Simulation summary

1. La₃CuO₆ (space group #10): DFT-HSE06 length of lattice vector a 3.964 Å, unit cell dimension b 5.597 Å, c 6.849 Å, ρ_calc 6.473 g/cc, average nearest-neighbour interatomic distance 2.091 Å, conventional-cell β 103.4 °
2. Ag₅Cu₃ (space group #166), point defect Pd_Ag (site 2 of 3), 1-in-20 replacement: DFT-r2SCAN DOS within ~0.4 eV of EF 0.266 states/eV per atom
3. MgCu₂SnTe₄ (space group #111), neutral point defect Te_Sn, 32-atom simulation cell: DFT-PBEsol DOS within ~0.4 eV of EF 0.233 states/eV per atom
4. HfFe₄Al (space group #216), point defect Zr_Hf, 1-in-4 replacement: MACE-MPA-0 (machine-learned potential) energy of substitution 0.07 eV
5. GeSbTe (space group #52), 2D slab, 1 layer thick: rVV10 harmonic average of the effective mass of holes over crystal directions 0.618 m_0
6. HfZr7Au8In4 (space group Amm2): DFT-PBEsol DOS within ~0.4 eV of EF 0.584 states/eV per atom, shear modulus (VRH average) 61.95 GPa, Young's modulus (Voigt–Reuss–Hill average) 162.2 GPa, maximum phonon frequency at Γ (simulation cell) 213.0 cm^-1, E_mix (ref. Hf₂Au₂In and Zr₂Au₂In, both P42/mnm) 0.097 meV/atom, Voigt-Reuss-Hill Poisson ratio ν_VRH 0.309
7. Ge₇C (space group #6), point defect P_Ge (site 3 of 7), 1-in-28 replacement: DFT (LDA) (remark: doubtful: it includes the strain energy of another functional's geometry) energy of substitution 0.01 eV
8. scandium arsenide, (001)-oriented film, roughly 14 Å in thickness, outermost Sc sites occupied by Ti: r2SCAN+SOC DOS within ~0.2 eV of EF 0.604 states/eV per atom
9. KCuTe, (112̄0)-oriented film, thickness: approx. 11 Å, indexing: ordered cell, substitution: Na for outermost K: DFT (LDA) EA 3.20 eV
10. NbO2 (space group P21/c), (001) surface, 5.1 Å film: DFT (LDA) ionization potential (IP) 5.25 eV
11. magnesium tetraboride (space group #62), point defect Ru_Mg, 1-in-8 replacement: mBJ (remark: doubtful: the moment doesn't fit the electron count, so bands are partly filled on this k-mesh) net spin magnetic moment per cell 0.889 Bohr magnetons, largest single-site spin moment (m_max) 0.671 Bohr magnetons
12. manganese disulfide (space group #166), 2D slab, 1 layer thick: r2SCAN+rVV10 calculated band-gap energy 0.56 eV [experiment: bulk MnS2 (Pa-3): band gap 2.0 eV (approximate value quoted from Zhou et al.)]
13. Ga₄Al₃N₇ (space group #160): mBEEF calculated width of the largest electronic gap close to EF 2.674 eV, calculated energy gap between occupied and unoccupied states 2.674 eV
14. CaZnAsH (space group #166), neutral point defect Caᵢ, 56-atom cell, chemical potentials of the pure elements: WC (remark: doubtful: it includes the strain energy of another functional's geometry) E_form 1.85 eV
15. AgAu₃Hg₄SeS₃ (space group #1): PET-MAD-S 1.6 (machine-learned potential) polycrystalline shear wave velocity 0.774 km/s, elastic Debye temperature θD 89.03 K
16. CrMo₃C₂N₂(112̄0) surface (space group #156), 5.6 Å thin film: DFT-PBEsol magnetic moment 0.11 Bohr magnetons per atom
17. Ca₂GeS₄ (space group #4), neutral point defect v_Ca (site 1 of 2), 28-atom simulation cell: rVV10 calculated width of the largest electronic gap close to EF 2.264 eV, calculated energy gap between occupied and unoccupied states 2.264 eV
18. Na₂LiIrCl₆ (space group #146), neutral point defect Hᵢ, 40-atom cell, chemical potentials of the pure elements: DFT-HSE06 (remark: doubtful: it includes the strain energy of another functional's geometry) E_form 1.38 eV
19. ScPd2Cu (space group P4/mmm): DFT-PBEsol DOS within ~0.4 eV of EF 0.393 states/eV per atom
20. Si₇CGe₆ (space group #146), neutral point defect Fᵢ, 28-atom simulation cell: SCAN (remark: doubtful) net spin magnetic moment per cell 0.379 Bohr magnetons, largest single-site spin moment (m_max) 0.041 Bohr magnetons
21. Mg4PdZn2 (space group R-3m): DFT-PBEsol DOS within ~0.4 eV of EF 0.326 states/eV per atom
22. silicon disulfide (space group #14): DFT-r2SCAN (remark: doubtful: it includes the strain energy of another functional's geometry) formation energy per atom -0.76 eV per atom [experiment: SiS2 (Ibam): formation enthalpy -250.6 kJ/mol (298 K)]
23. Cu2HgSiSe2Te2 (space group Fmm2), (110) surface, 5.9 Å film: HISS calculated band-gap energy 0.88 eV
24. CaAu₄Ag₂ (space group #139): DFT-PBEsol formation energy per atom -0.33 eV per atom